First-principles data

Crystal, Symmetry, Theory, Theoretical least direct gap [eV], Density [g/cm³], Energy above competing phases [meV/atom], measured
Sb2O3, Pccn, HSE06+D3, 2.73, 6.14, -20, "band gap = 3.32 eV (powder, UV-Vis diffuse reflectance), density = 5.7 g/cm³ (valentinite)"